1. AsSc<sub>2</sub>Se<sub>2</sub>Tl in P-3m1: HSE06 calculated direct gap E<sub>g</sub>^dir 1.46 eV
2. FeCl3 in R-3c: r²SCAN+U calculated direct gap E<sub>g</sub>^dir 2.00 eV
3. orthorhombic Br<sub>2</sub>Pb: HSE06 calculated direct gap E<sub>g</sub>^dir 4.15 eV [experiment: band gap 4.1 eV (8 K, two-photon excitation spectroscopy)]
4. ClCs<sub>5</sub>S<sub>2</sub> in Pna2<sub>1</sub>: HSE06 calculated direct gap E<sub>g</sub>^dir 2.79 eV
5. MgHfOsSn in F-43m: HSE06 calculated direct gap E<sub>g</sub>^dir 0.99 eV
6. AlBe<sub>3</sub>F<sub>9</sub>Ne in R32: HSE06 calculated direct gap E<sub>g</sub>^dir 10.43 eV
7. AuLaO in R-3m: r²SCAN+rVV10 calculated direct gap E<sub>g</sub>^dir 1.76 eV
8. BaCuSe<sub>4</sub>V in P4/n: HSE06 calculated direct gap E<sub>g</sub>^dir 1.80 eV
9. AcKO<sub>6</sub>Sn<sub>2</sub> in I-42m: HSE06 calculated direct gap E<sub>g</sub>^dir 3.24 eV
10. Fr<sub>4</sub>S<sub>5</sub>Sn<sub>2</sub> in Cm: HSE06 calculated direct gap E<sub>g</sub>^dir 3.11 eV
11. Cs<sub>2</sub>F<sub>6</sub>InLi in Fm-3m: HSE06 calculated direct gap E<sub>g</sub>^dir 7.74 eV
12. AgCd<sub>2</sub>Se<sub>4</sub>Tl in I-42m: HSE06 calculated direct gap E<sub>g</sub>^dir 0.68 eV